formula	symmetry	case	method	result	experiment
α-zinc orthovanadate	-	-	HSEsol	calculated maximum gap around the Fermi energy 4.469 eV; calculated energy of the lowest unoccupied state relative to the highest occupied state 4.469 eV	band gap = 2.96 eV (powder, UV-vis absorption edge with integrating sphere)
wurtzite-stannite Cu2ZnGeS4	Pmn21	Co substituting for Cu, 25% Co	HISS	calculated maximum gap around the Fermi energy 1.827 eV; calculated energy of the lowest unoccupied state relative to the highest occupied state 1.827 eV; total spin moment m_s of the cell 2 μB; highest spin moment of any atom 1.863 μB	undoped Cu2ZnGeS4 (orthorhombic, Pmn21): band gap = 2.0 eV
AsS2	P21, #4	Te on the S site (Te_S) (site 6 of 8), 6.25% Te	HSE06+D3(BJ)	calculated maximum gap around the Fermi energy 1.794 eV; calculated energy of the lowest unoccupied state relative to the highest occupied state 1.794 eV	-
Pb5Sn3SeTe7	Cm, #8	neutral vacant Pb site (Va_Pb) (site 2 of 5), 48-atom cell	r2SCAN+rVV10	calculated maximum gap around the Fermi energy 0.653 eV; calculated energy of the lowest unoccupied state relative to the highest occupied state 0.000 eV	-
NaGaGeO4	I-4, #82	neutral F interstitial (F_i), 35-atom cell	B3PW91	calculated maximum gap around the Fermi energy 3.184 eV; calculated energy of the lowest unoccupied state relative to the highest occupied state 3.184 eV; total spin moment m_s of the cell 1 μB; highest spin moment of any atom 0.624 μB	-
nickel orthosilicate spinel	-	Cr on the Ni site (Cr_Ni), 1 in 16	r²SCAN	calculated maximum gap around the Fermi energy 2.333 eV; calculated energy of the lowest unoccupied state relative to the highest occupied state 0.000 eV	-
LaAuS2	C2/m	Sr substituting for La, 1 in 9	HSE	calculated maximum gap around the Fermi energy 2.499 eV; calculated energy of the lowest unoccupied state relative to the highest occupied state 0.000 eV	-
Ga3PAs2	P3m1, #156	-	B1WC	calculated maximum gap around the Fermi energy 1.710 eV; calculated energy of the lowest unoccupied state relative to the highest occupied state 1.710 eV	-